We ran DFT-r2SCAN on MnCu2O3 (Pmmn) and found that its highest spin moment of any atom is 4.420 Bohr magnetons. When ordered Ge0.5Si0.5C (P-6m2) (uniaxial [0001] strain of +0.5%) is calculated with DFT-PBE, the calculated direct band gap is 1.551 eV. When TiNbCN (P-6m2) is calculated with DFT-PBEsol, the lowest ω_opt(Γ) (< 0 if imaginary) is 253.4 cm-1. We ran DFT-PBEsol on KLaFeBiO6 (F-43m) and found that its cell volume per atom is 13.2 Å³ per atom. When LaGaO3 (Pm-3m) is calculated with DFT-PBEsol, the G_Hill is 109.2 GPa, the Young's modulus (Voigt–Reuss–Hill average) is 276.2 GPa, the single-crystal elastic constant C11 is 335.9 GPa, the single-crystal elastic constant C12 is 124.8 GPa and the single-crystal elastic constant C44 is 111.8 GPa. When tetragonal BaNi2As2 (I4/mmm) (+0.75% biaxial strain in the (001) plane) is calculated with DFT-PBEsol, the DOS at EF is 0.734 states/eV per atom, the energy difference ΔE with respect to the unstrained lattice is 0.463 meV per atom and the average in-plane normal stress (+ tensile, − compressive) is 0.643 GPa. When HfN (Fm-3m) is measured, the formation enthalpy is -369.4 kJ/mol (NaCl type). When rock-salt HfN (Fm-3m) is calculated with SevenNet-0 (machine-learned potential), the E_form is -1.78 eV per atom. We ran SevenNet-0 (machine-learned potential) on Cd3InAlO6 (R3m) and found that its cell volume per atom is 14.6 Å³ per atom. When BaSrHf2O6 (P4/mmm) is calculated with HSE06@PBE, the calculated band gap is 5.45 eV. We ran DFT-PBE on Ga3AsSb2 (I-4m2) (uniaxial [001] strain of +2.4%) and found that its lowest ω_opt(Γ) (< 0 if imaginary) is 52.04 cm-1. We ran CHGNet 0.3.0+D3(BJ) (machine-learned potential) on cubic CsPbF3 (Pm-3m) (+1% uniaxial strain along [001], other dimensions held) (remark: without LO-TO splitting) and found that its maximum zone-center phonon frequency (no LO-TO splitting) is 162 cm-1. When ZnSiN2 (R3m) is calculated with PBE+D3(BJ), the calculated band gap is 0.69 eV. Experiment gives Si3N4 (P63/m) a volume of 10.39 Å³/atom (200 K, diffraction). When cubic Si3N4 is calculated with AM05, the cell volume per atom is 8.3 Å³ per atom. When ScCuOTe (Pmm2) is calculated with DFT-PBE, the cell volume per atom is 18.5 Å³ per atom. We ran rev-vdW-DF2 on NbMoSe3S (P3m1) ((0001)-plane biaxial strain: +1.5%) and found that its DOS at EF is 0.536 states/eV per atom, its energy difference ΔE with respect to the unstrained lattice is 6.080 meV per atom and its average in-plane normal stress (+ tensile, − compressive) is 2.977 GPa. When MgBiSbSe4 (C2/m) (+1% uniaxial strain along [100]) is calculated with DFT-PBE, the cell volume per atom is 28.4 Å³ per atom. Experimentally, unstrained LuSi2 (P6/mmm) has a volume of 16.31 Å³/atom (diffraction). When LuSi2 (P6/mmm) ((0001)-plane biaxial strain: +1%) is calculated with DFT-r2SCAN, the cell volume per atom is 18.3 Å³ per atom. We ran DFT-PBEsol on CsRb5Au2Ge8 (Pmm2) ((001)-plane biaxial strain: -2.4%) and found that its electron effective mass is 0.58 m₀. We ran DFT-PBE on Lu2TaNbO8 (C2) and found that its calculated band gap is 3.63 eV. We ran DFT-PBEsol on Rh3Co7 (P3m1) ((0001)-plane biaxial strain: -1%) and found that its (0001) out-of-plane strain is 0.613 %. When Al3SbPAs (P3m1) is calculated with DFT-PBE, the E_form is -0.37 eV per atom. When LaRu3Sn2 (P6/mmm) is calculated with PET-OMat-S (machine-learned potential), the cell volume per atom is 20.3 Å³ per atom. We ran rev-vdW-DF2 on Ge2InSbTe5 (R3m) and found that its cell volume per atom is 30.1 Å³ per atom. When GeC3O8 (C2) ((001)-plane biaxial strain: +4.5%) is calculated with DFT-r2SCAN, the calculated direct band gap is 4.946 eV.